With HSE, we obtain for La3BiS6 (space group P21/m, monoclinic) a calculated least direct gap of 1.82 eV. Calculations on monoclinic Cu2SiS3 (space group Cc, monoclinic) with r²SCAN yield a calculated Kane energy of the transition across the least direct gap of 1.17 eV. Calculations on CsPt2Se3 (space group R-3m, rhombohedral) with HSE yield a lattice thermal conductivity in its best direction at 300 K by the Boltzmann equation in HSE06 of 2.75 W/(m K). Calculations on Ga5As3Se3 (space group Cm) with r²SCAN yield a volume of 23.8 Å³/atom. With r²SCAN+rVV10, we obtain for Bi2ScS4Cl (space group C2/m, monoclinic) a bulk modulus of 48 GPa. With HSE, we obtain for HgIn2Se4 (space group I-4) a calculated least direct gap of 1.45 eV. As measured, it has a band gap of 1.45 eV. Calculations on ThAl4Si2 (space group Cmmm) with r²SCAN yield a bulk modulus of 101 GPa. Calculations on Mn3Si (space group Fm-3m, cubic) with r²SCAN yield a volume of 11.3 Å³/atom. In the lab, it shows a volume of 11.71 Å³/atom (diffraction). With r²SCAN, we obtain for the (10-10) surface of MoNiP (space group P-62m) (no spin) a work function of 4.20 eV. Calculations on low cristobalite (SiO2) with time-dependent r²SCAN yield a main peak of electron energy loss by TDDFT of 23.7 eV. With r²SCAN, we obtain for MnCr2Se4 (space group C2/m, monoclinic) an energy of formation of -0.87 eV/atom. With Meep, on r²SCAN+rVV10, we obtain for BaPtBi (space group P-6m2) a wire-grid extinction ratio at 365 nm of 21.8 dB and a wire-grid transmittance at 365 nm of 67 %. Calculations on Th2NiC2 (space group I4/mmm, tetragonal) with r²SCAN+rVV10 yield a shear modulus of 56 GPa and a Young's modulus of 148 GPa. With r²SCAN, we obtain for Zr4InGe7 (space group Pmm2) a net moment of 0.00 μB/atom. With r²SCAN, we obtain for hexagonal close-packed Zr a depth of absorption at 30.4 nm by TDDFT of 9.2 nm, a depth of absorption at 58.4 nm by TDDFT of 66.0 nm, a reflectance at 30.4 nm by TDDFT of 2.86 % and a reflectance at 58.4 nm by TDDFT of 1.42 %. With HSE06+D3, we obtain for BiSbTe3 (space group R3m, rhombohedral) (temperature: 300) a lattice thermal conductivity in its best direction at 300 K by the Boltzmann equation in HSE06 of 2.18 W/(m K), a mean lattice thermal conductivity with one isotope of each element at 300 K by the Boltzmann equation in HSE06 of 1.88 W/(m K), a share of the heat-carrying phonons' scattering that is by four-phonon collisions at 300 K by the Boltzmann equation in HSE06 of 7.9 %, a free path beyond which half of the heat is carried at 300 K by the Boltzmann equation in HSE06 of 17.4 nm, a lattice thermal conductivity along a at 300 K by the Boltzmann equation in HSE06 of 2.18 W/(m K) and a lattice thermal conductivity along b at 300 K by the Boltzmann equation in HSE06 of 2.18 W/(m K). In the lab, BiSbTe3 (R-3m) shows a thermal conductivity of 0.6 W/(m K) (single crystal, in the basal plane, 298 K, lattice part, p-type). With r²SCAN, we obtain for Dy3Ga4 (space group Immm, orthorhombic) a volume of 22.4 Å³/atom. Calculations on Li3YIn4 (space group R-3m) with r²SCAN yield a spread of the superconducting gap over the Fermi surface in r2SCAN, with any correction for spin-orbit coupling of 28 %, a London penetration depth without defects in r2SCAN, with any correction for spin-orbit coupling of 60 nm, a coherence length without defects in r2SCAN, with any correction for spin-orbit coupling of 105 nm, a product of λ and the phonons' mean square energy in r2SCAN, with any correction for spin-orbit coupling of 129 meV² and a logarithmic mean energy of the phonons that couple in r2SCAN, with any correction for spin-orbit coupling of 4.1 meV. With HSE, we obtain for ZnBe2Se3 (space group Cc) a calculated band gap of 3.52 eV. With perturbation theory (r²SCAN), we obtain for Cs2SnF6 (space group P-3m1) an electronic permittivity, as AMSET was given it of 2.2. With r²SCAN, quasi-harmonic to first order, we obtain for two-layer pseudowollastonite (CaSiO3) a mean linear thermal expansion at 300 K by r2SCAN of 12.9 10⁻⁶/K, a mean linear thermal expansion from 300 to 1000 K by r2SCAN of 14.2 10⁻⁶/K, a mean Grüneisen parameter at 300 K by r2SCAN of 1.51 and a thermal pressure coefficient at 300 K by r2SCAN of 3.26 MPa/K. When it is measured, the linear thermal expansion coefficient is 9.9 10⁻⁶/K (α, 298 to 773 K). With r²SCAN+rVV10, we obtain for DyInO3 (space group P63cm) (remark: without LO-TO splitting) a top optical phonon of 649 cm-1. Calculations on Pr3GaSe2 (space group C2/m, monoclinic) with r²SCAN (remark: 4f moments left out) yield a net moment of 0.00 μB/atom. Calculations on Li2MgTiO4 (space group I-4m2, tetragonal) with DD-r²SCANH yield a calculated band gap of 4.29 eV.